At the r2SCAN level, Cu2HfIn in Fm-3m shows a cell volume per atom of 16.0 A^3/atom. As measured, Ag2SiO3 (P212121) has a volume of 13.35 Å³/atom (diffraction). At the r2SCAN level, Ag2SiO3 in P212121, #19 shows a cell volume per atom of 13.4 A^3/atom. According to r2SCAN, Rh3Ir in I4/mmm has a cell volume per atom of 13.8 A^3/atom. According to r2SCAN, YRh2Si2 in I4/mmm, #139 has a cell volume per atom of 16.2 A^3/atom. According to r2SCAN, LaPtGe2 in Cmcm, #63 has a cell volume per atom of 21.2 A^3/atom. At the r2SCAN level, Ti3VC4 in Pm-3m, #221 shows a cell volume per atom of 9.8 A^3/atom. At the r2SCAN level, SrMgAg2 in P63/mmc shows a cell volume per atom of 26.1 A^3/atom. At the r2SCAN level, Hf4N3 in R3m shows a cell volume per atom of 13.2 A^3/atom. According to r2SCAN, HfPtZn2 in F-43m, #216 has a cell volume per atom of 15.9 A^3/atom. At the r2SCAN level, CaLaAg4 in Imm2 shows a cell volume per atom of 23.8 A^3/atom. According to r2SCAN, Ni3FeSe4 in P-43m, #215 has a cell volume per atom of 19.4 A^3/atom. At the r2SCAN level, Cd3Te2S in Cc, #9 shows a cell volume per atom of 31.6 A^3/atom. As measured, ZnCr2O4 (Fd-3m) has a volume of 10.32 Å³/atom (298 K, diffraction). According to r2SCAN, ZnCr2O4 in Fd-3m has a cell volume per atom of 10.3 A^3/atom. At the r2SCAN level, Ta2AlC MAX phase in P63/mmc shows a cell volume per atom of 14.3 A^3/atom. According to r2SCAN, Nb5Sn in Cmmm, #65 has a cell volume per atom of 18.5 A^3/atom. When ScAlCO (R-3m) is measured, the volume is 11.55 Å³/atom (293 K, diffraction). At the HSEsol level, ScAlCO in P63mc shows a cell volume per atom of 11.3 A^3/atom.